DFT results

r²SCAN gives SnGa4S7 [Pc, monoclinic] a cell volume per atom of 23.4 Å³/atom. As measured, it has a volume of 22.91 Å³/atom (293 K, diffraction).

GFN1-xTB (tight binding) gives elemental silicon (Si) [C2/m, monoclinic] (+2.4% biaxial strain in the (010) plane) a cell volume per atom of 23.7 Å³/atom. Measurements on unstrained Si (Fd-3m) find a volume of 20.02 Å³/atom (diffraction).

MACE-MPA-0 (machine-learned potential) gives Ba4Sr6NiPd [Pmmm] a cell volume per atom of 49.4 Å³/atom.

PBEsol predicts that FePd4Ni4 [I4/mmm] has a cell volume per atom of 12.5 Å³/atom.

r²SCAN+rVV10 predicts that Hf3SnSe7Te [P3m1, trigonal] has a cell volume per atom of 26.3 Å³/atom.

PET-OMat-S (machine-learned potential) predicts that gadolinium orthovanadate (GdVO4) [I4_1/amd, tetragonal] (-0.75% biaxial strain in the (100) plane) has a cell volume per atom of 14.1 Å³/atom. As measured, unstrained GdVO4 (I41/amd) has a volume of 13.86 Å³/atom (293 K, diffraction).

HSE06 gives K2Mg2SbBi [Pmma, orthorhombic] a cell volume per atom of 32.9 Å³/atom.

SevenNet-l3i5 (machine-learned potential) predicts that MgGa2SnN4 [Pmm2, orthorhombic] (-2.4% uniaxial strain along [010]) has a cell volume per atom of 12.9 Å³/atom.